Simulation summary

According to GGA-PBE, WPb2 (P6422) has a mass density of 14.66 g/cm3, a ⟨d_NN⟩ of 2.989 Å, a length of lattice vector a of 5.552 Å, a lattice constant c of 7.617 Å and an average nearest-neighbor distance at the 10-coordinate Pb site of 3.127 Å.
According to GW (G0W0@PBEsol), ordered Ge0.25Si0.75O2 (Cmmm) has a calculated direct band gap of 6.224 eV.
At the GGA-PBEsol level, ordered In0.5Ga0.5N (Pmc21) (uniaxial [010] strain of -1.5%) (remark: without LO-TO splitting) shows a maximum zone-center phonon frequency (no LO-TO splitting) of 651 cm^-1.
According to LDA, a sheet of PS3Ti (remark: doubtful) has a net magnetic moment μ of 0.0 Bohr magnetons per atom.
At the GGA-PBE level, ordered W0.5Mo0.5N (C2/m) (uniaxial [010] strain of +1%) shows a strain energy E_s of 1.377 meV per atom and a uniaxial tensile stress (negative in compression) of 4.910 GPa.
According to GGA-PBEsol, Co4HfZrSi4 (C2/m) (+2% biaxial strain in the (010) plane) has a mean density of states in a window of roughly ±0.2 eV centred on E_F of 0.505 states/eV per atom, a strain energy E_s of 11.37 meV per atom and a mean biaxial stress (tension positive) of 6.767 GPa.
According to PET-OMat-S (machine-learned potential), Na4O4Si (P-1) (uniaxial [010] strain of -1%) has an atomic volume of 13 A^3/atom. As measured, unstrained Na4O4Si (P-1) has a volume of 12.71 Å³/atom (diffraction).
According to MACE-MPA-0 (machine-learned potential), the titanium indium oxide TiIn3O6 (R3) has an E_form of -2.0 eV/atom.
At the SCAN level, the lanthanum yttrium lutetium oxide LaYLu2O6 (Pm) (remark: doubtful: it includes the strain energy of another functional's geometry) shows an E_form of -3.8 eV/atom.
According to Stillinger-Weber (force field), zinc-blende GaN (F-43m) (+2% isotropic strain within the (001) plane) has an atomic volume of 12 A^3/atom. When unstrained GaN (P63mc) is measured, the volume is 11.52 Å³/atom (diffraction).
At the MACE-MPA-0+D3(BJ) (machine-learned potential) level, TlI-type AgCl shows a total energy with respect to the NaCl-type structure of 22.15 meV per atom.
According to GGA-PBEsol, Al2SbP (Ima2) has an E_form of -0.3 eV/atom.
According to GGA-PBE, the hafnium oxide HfO2 (Pnma) has an atomic volume of 21 A^3/atom. When HfO2 (P21/c) is measured, the volume is 11.53 Å³/atom (diffraction).
At the GGA-PBE level, intermetallic CuCoNiAl3 (P3m1) shows an atomic volume of 12 A^3/atom.
At the MACE-MPA-0 (machine-learned potential) level, ordered Sn0.4Ge0.6Te (C2/m) (under +2.4% shear between [100] and [010]) shows a strain energy E_s of 2.672 meV per atom and a shearing stress of 1.220 GPa.
According to GGA-PBE, Al3AsNP (P3m1) (+2% isotropic strain within the (0001) plane) has an atomic volume of 19 A^3/atom.